First-principles data

DD-r²SCANH with spin-orbit coupling run on CsSnI3 (cesium tin triiodide) (No. 62), at the r2SCAN+rVV10 geometry (remark: it relaxed far from the starting structure) finished: calculated direct band gap = 1.01 eV
G₀W₀@HSE06 run on RbPb2Br5 (No. 140), at the r2SCAN+rVV10 geometry finished: calculated direct band gap = 5.06 eV; vs expt.: optical gap 3.36 eV (tetragonal (NH4)Pb2Br5 type, powder, 300 K, diffuse reflectance UV-Vis)
DD-r²SCANH with spin-orbit coupling run on B3 beryllium selenide, based on the r2SCAN crystal structure finished: calculated direct band gap = 5.92 eV; vs expt.: smallest direct gap 5.5 eV (zincblende, direct gap at zone centre)
DFT-LDA run on Ag5IO6 (pentasilver orthoperiodate) (No. 167) finished: calculated direct band gap = 0.15 eV; vs expt.: band gap 1.4 eV (optical)
r²SCAN+D4 run on Cs2ZnSn3Se8 (P212121) finished: calculated direct band gap = 1.60 eV; vs expt.: band gap 2.12 eV (orthorhombic)
r²SCAN0 run on cotunnite-type calcium dihydride finished: calculated direct band gap = 5.95 eV
TASK run on cubic yttrium(III) oxide, based on the r2SCAN crystal structure finished: calculated direct band gap = 6.32 eV; vs expt.: band gap 5.5 eV
evGW0 run on KI (potassium iodide) (No. 225), at the r2SCAN+rVV10 geometry finished: calculated direct band gap = 6.87 eV; vs expt.: band gap 6.2 eV (rocksalt)